First-principles data

With r2SCAN, we obtain for ordered In$_{0.4}$Al$_{0.6}$As in #119 (remark: without LO-TO splitting) a highest Γ-point phonon frequency of 375 1/cm. With rVV10, we obtain for GeBi$_{4}$Te$_{7}$ in #164 (uniaxially strained by -2.4% along [11-20]) (remark: without LO-TO splitting) a highest Γ-point phonon frequency of 141 1/cm. With PBEsol, we obtain for Na$_{2}$H$_{2}$I$_{3}$Br in #42 (remark: without LO-TO splitting) a highest Γ-point phonon frequency of 1059 1/cm. Calculations on CaNbNO2 in P4mm with PBEsol (remark: without LO-TO splitting) yield a highest Γ-point phonon frequency of 836 1/cm. With r2SCAN, we obtain for Ti$_{3}$Ir$_{2}$CoAl$_{3}$ in #189 (remark: without LO-TO splitting) a highest Γ-point phonon frequency of 390 1/cm. Calculations on aluminium nitride (AlN) in #160 (uniaxially strained by -1.6% along [0001]) with PBEsol (remark: without LO-TO splitting) yield a highest Γ-point phonon frequency of 858 1/cm. Measurements on AlN (F-43m) find a highest zone-centre phonon of 646 cm⁻¹ (film, infrared spectroscopic ellipsometry). Calculations on LiS$_{2}$ in #14 with PET-MAD-S 1.6 (machine-learned potential) (remark: without LO-TO splitting) yield a highest Γ-point phonon frequency of 590 1/cm. Calculations on TiZn5 in Cmmm with r2SCAN (remark: without LO-TO splitting) yield a highest Γ-point phonon frequency of 273 1/cm. With r2SCAN+D3(BJ), we obtain for InAlGa2TeSe3 in Cm (+1.6% biaxial strain in the (100) plane) (remark: without LO-TO splitting) a highest Γ-point phonon frequency of 371 1/cm. With PBEsol, we obtain for Cd$_{3}$ZnTe$_{3}$S in #25 (uniaxially strained by +2% along [001]) (remark: without LO-TO splitting) a highest Γ-point phonon frequency of 252 1/cm. With r2SCAN, we obtain for La2CdO2 in I4/mmm (on the lattice of La2ZnO2) (remark: without LO-TO splitting) a highest Γ-point phonon frequency of 402 1/cm. With r2SCAN, we obtain for Ta$_{2}$Pt in #139 (remark: without LO-TO splitting) a highest Γ-point phonon frequency of 179 1/cm.